With PBEsol, we obtain for GeSi$_{2}$C$_{2}$Sn (space group I$\bar{4}$m2, No. 119) a density of states within about 0.4 eV of the Fermi energy of 0.177 states/eV per atom.
Calculations on CsRbCd2Br6 (space group Fm-3m) with AM05 yield an incompressibility of 25 GPa.
Calculations on a sheet of rhombohedral Bi2Se3 (space group R-3m) (3 layers) with HSE06 yield a conduction band minimum below the vacuum level of 5.02 eV.
With r2SCAN, we obtain for the (0 0 1) surface of trirutile CoTa$_{2}$O$_{6}$ (4.5 Å thick film) an ionisation energy of 8.06 eV.
With PBE, we obtain for the (1 1 0) surface of Co$_{2}$FeAl (space group Fm$\bar{3}$m, No. 225) (4.0 Å thick film) a total magnetic moment per atom of 1.20 Bohr magnetons per atom.
With PET-OMat-S+D3(BJ) (machine-learned potential), we obtain for a sheet of Hf$_{2}$SSe$_{3}$ (space group P$\bar{3}$m1, No. 164) (2 ML) a cleavage energy E$_{cl}$ of 0.43 J/m^2.
With PBEsol, we obtain for the (1 0 0) surface of orthorhombic LaScO$_{3}$ (space group Pnma, No. 62) (5.8 Å thick film) an ionisation energy of 5.38 eV.
With PET-MAD-S 1.6 (machine-learned potential), we obtain for TaNbO$_{3}$ (space group Cm, No. 8) a cell volume per atom of 11.5 Å³ per atom.
Calculations on sodium on the hafnium site (site 3 of 4) in Hf$_{4}$ZrTi$_{2}$IrSi$_{8}$ (space group Pm, No. 6) (12.5% Na-doped) with r2SCAN yield a density of states within about 0.4 eV of the Fermi energy of 0.381 states/eV per atom.
With PBEsol, we obtain for copper on the magnesium site in MgAg$_{3}$ (space group I4/mmm, No. 139) (1 out of 8) a density of states within about 0.4 eV of the Fermi energy of 0.287 states/eV per atom.
Calculations on MgCdZnO$_{3}$ (space group P2$_{1}$/m, No. 11) with PBEsol yield an electron band mass of 0.20 m0.
With r²SCAN+rVV10, we obtain for a sheet of CuSe (space group Pmmn, No. 59) (4 ML) a work function φ of 5.14 eV.
With r2SCAN, we obtain for the (11$\bar{2}$0) surface of InBAsBi (space group R3m, No. 160) (4.1 Å thick film) (remark: doubtful: it includes the strain energy of another functional's geometry) an E$_{surf}$ of 0.39 J/m^2.
With r²SCAN+D3(BJ), we obtain for Sn$_{4}$S$_{7}$Se (space group P3m1, No. 156) a calculated band gap E$_{g}$ of 1.08 eV.
Calculations on Co$_{3}$Ni$_{5}$Ge$_{5}$Si$_{3}$ (space group Pm, No. 6) with SevenNet-0 (machine-learned potential) yield a G$_{H}$ of 37.44 GPa, a modulus of elasticity (Hill average) of 103.7 GPa, an ω$_{max}$(Γ) of the simulation cell of 351.6 1/cm, a Poisson's ratio ν$_{H}$ in the Hill approximation of 0.385, a longitudinal acoustic velocity (polycrystalline average) of 5.194 km/s and a polycrystalline transverse sound velocity of 2.248 km/s.
Calculations on the (11$\bar{2}$0) surface of GaAlNAs (space group P3m1, No. 156) (5.4 Å thick film) with PBE yield an E$_{surf}$ of 0.36 J/m^2.
With PBEsol+D3, we obtain for boron on the silicon site in Mg$_{2}$GeSiN$_{4}$ (space group P2$_{1}$, No. 4) (1 out of 4) a total spin magnetic moment of the cell of 1 μ_B and a largest local magnetic moment (spin contribution) of 0.208 μ_B.
Calculations on TaNb3AsP3 (space group Cm) with PET-MAD-S 1.6 (machine-learned potential) yield a formation energy per atom of -1.00 eV per atom.
Calculations on CuPt-ordered GaAlAs2 (space group R3m) with PBEsol yield a lattice constant a of 4.011 Å, a unit-cell edge length c of 19.65 Å, a mass density of 4.486 g/cm3, a nearest-neighbor distance averaged over all atoms of 2.455 Å and an average bond length from As to its 4 closest atoms of 2.456 Å.
Calculations on a substitutional lithium atom in a sheet of C (3.12% Li-doped) with r2SCAN (remark: doubtful) yield an ionisation energy of 3.45 eV.
Calculations on tungsten on the niobium site (site 1 of 2) in TaNbN$_{2}$ (space group P$\bar{6}$m2, No. 187) (1 out of 12) with LDA (remark: doubtful: it includes the strain energy of another functional's geometry) yield a substitutional energy of 1.58 eV.
With PET-OMAD-S (machine-learned potential), we obtain for NbV$_{2}$As (space group Ama2, No. 40) a formation energy per atom of -0.40 eV per atom.
Calculations on the (0001) surface of W4Mo (space group R-3m) (13.7 Å film) with PBEsol yield an E$_{surf}$ of 3.86 J/m^2.
Calculations on In$_{2}$TeSe (space group Cm, No. 8) with PET-OMat-S+D3(BJ) (machine-learned potential) yield a cell volume per atom of 32.3 Å³ per atom.
Calculations on LaYNb$_{2}$O$_{8}$ (space group C2, No. 5) with MACE-MPA-0+D3(BJ) (machine-learned potential) yield a formation energy per atom of -3.31 eV per atom.
With PBEsol, we obtain for YGaAl4N6 (space group Cm) a lattice constant a of 11.77 Å, a lattice parameter b of 3.225 Å and a unit-cell edge length c of 7.606 Å.
Measurements on Pd2Si (P-62m) find a volume of 13.94 Å³/atom (diffraction). With PET-OMAD-S (machine-learned potential), we obtain for Pd$_{2}$Si (space group P$\bar{6}$2m, No. 189) a cell volume per atom of 13.9 Å³ per atom.
Calculations on the (11$\bar{2}$0) surface of Ga$_{2}$AlSbAs$_{2}$ (space group P3m1, No. 156) (6.2 Å thick film) with LDA yield a conduction band minimum below the vacuum level of 4.96 eV.
With PBE, we obtain for antimony on the titanium site in Li$_{4}$TiO$_{4}$ (space group Cmcm, No. 63) (1 out of 4) (remark: doubtful) a substitutional energy of 6.28 eV.
With r2SCAN, we obtain for As substituting for Si (next to 4 Hf, 2 Si and 3 Ti) in HfTiSi2 (space group P21/m) (1 in 16) (remark: doubtful: it includes the strain energy of another functional's geometry) a substitutional energy of 0.38 eV.
With r2SCAN, we obtain for beryllium on the aluminum site (site 1 of 7) in Al$_{7}$P$_{2}$As$_{5}$ (space group R3m, No. 160) (1 out of 21) a calculated widest band gap in the vicinity of the Fermi level of 1.555 eV and a calculated energy separation between the highest filled and lowest empty states of 0.000 eV.
Calculations on the (11-20) surface of IrCu (space group R-3m) (4.0 Å film) with vdW-DF-cx yield a density of states within about 0.2 eV of the Fermi energy of 1.117 states/eV per atom.